{"compound": "HfTaV2Ge2", "space_group": "P4mm", "method": "r²SCAN", "heat of formation [eV per atom]": -0.57}
{"compound": "BCd₂ClN₂", "space_group": "C2/c, #15", "method": "PET-MAD-S 1.6 (machine-learned potential)", "heat of formation [eV per atom]": -0.60}
{"compound": "YZn₂", "space_group": "P6/mmm, #191", "method": "PBEsol", "heat of formation [eV per atom]": -0.40, "experiment": "YZn2 (Imma): formation enthalpy = -143.8 kJ/mol (powder, 298 K, zinc vapour pressure by dew point)"}
{"compound": "Pd2B", "space_group": "C2/m", "method": "LDA", "remark": "doubtful: it includes the strain energy of another functional's geometry", "heat of formation [eV per atom]": -0.19}